Calculations on Ba (space group Im-3m) with PET-OMAD-S (machine-learned potential) yield a longitudinal speed of sound in a polycrystal of 1.883 km/s, a transverse speed of sound in a polycrystal of 1.158 km/s and an elastic Debye temperature of 98.22 K. In experiments on Ba (Im-3m), the longitudinal speed of sound is 2.16 km/s, the transverse speed of sound is 1160 m/s, or 1.16 km/s (295 K) and the Debye temperature is 110 K (approximate value).